Simulation summary

## GeHf2N4 (P2_1/m)
PET-MAD-S 1.6 (machine-learned potential) results
remark: without LO-TO splitting
top optical phonon: 903 cm⁻¹

## B4N3Sb (P-6m2)
PET-OMat-S+D3(BJ) (machine-learned potential) results
remark: doubtful: it relaxed to a cell whose proportions differ from the given one's by over 8%
energy of formation: 1.17 eV per atom

## CaCuV4O12 (P-1), +1.5% biaxial strain in the (001) plane
DFT (PBE) results
remark: doubtful
hole mass (harmonic mean over directions): 3.661 m_e

## Ba2O3 (I4_1md)
HSE06@PBE results
calculated band gap: 4.79 eV

## rhombohedral Bi2Se3 (R-3m)
PET-OMat-S+D3(BJ) (machine-learned potential) results
bulk modulus: 39 GPa
lab value: bulk modulus 53 GPa (rhombohedral tetradymite, 300 K, high-pressure powder XRD)

## Ru5Cu2Al7 (P4/mmm), +0.8% biaxial strain parallel to (001)
DFT (r2SCAN) results
volume: 13.3 Å³ per atom

## ScInO3 (P6_3/mmc)
DFT (PBEsol) results
volume: 12.9 Å³ per atom

## 2H-tungsten diselenide
DFT (LDA) results
mean electron mass: 0.43 electron masses